Simulation summary

1. Si3C2Ge (space group No. 4): PBEsol0 calculated maximum gap around the Fermi energy 1.690 eV, calculated E_LUMO − E_HOMO 1.690 eV
2. ferroelectric LiNbO3 (space group R3c), W substituting for Nb, 1 in 8: PBEsol calculated maximum gap around the Fermi energy 2.744 eV, calculated E_LUMO − E_HOMO 0.000 eV [experiment: undoped LiNbO3 (R3c): optical gap 3.68 eV (direct, stoichiometric composition)]
3. ZnBeO2 (space group No. 122), Ag substituting for Zn (Ag_Zn), site fraction 1/10: PBE0@PBE calculated maximum gap around the Fermi energy 2.354 eV, calculated E_LUMO − E_HOMO 2.074 eV, net spin magnetisation per cell 1 μB, maximum local spin moment 0.329 μB
4. Ga5P2As3 (space group No. 8), neutral antisite Ga on the P sublattice (Ga_P), cell size N_atoms = 30: PBEsol (remark: doubtful: it relaxed to a cell whose proportions differ from the given one's by over 8%) calculated maximum gap around the Fermi energy 0.474 eV, calculated E_LUMO − E_HOMO 0.000 eV [experiment: undoped GaAs0.6P0.4 (alloy, F-43m): band gap 1.91 eV (300 K)]
5. TiHfSrBaO6 (space group No. 216), F substituting for O (F_O), site fraction 1/24: PBE calculated maximum gap around the Fermi energy 2.581 eV, calculated E_LUMO − E_HOMO 0.000 eV
6. willemite-II silicon nitride (space group No. 220): PBE+D4 calculated maximum gap around the Fermi energy 4.123 eV, calculated E_LUMO − E_HOMO 4.123 eV [experiment: Si3N4 (amorphous): band gap 5.0 eV (298 K)]
7. rhombohedral molybdenum disulfide, +1.5% biaxial strain in the (0001) plane: HSE06@PBE calculated maximum gap around the Fermi energy 1.148 eV, calculated E_LUMO − E_HOMO 1.148 eV
8. lanthanum copper oxysulfide (LaCuOS) (space group No. 129), Se substituting for S (Se_S), site fraction 1/8: HSEsol calculated maximum gap around the Fermi energy 2.778 eV, calculated E_LUMO − E_HOMO 2.778 eV [experiment: undoped LaCuOS (ZrCuSiAs type, P4/nmm): band gap 3.1 eV (direct)]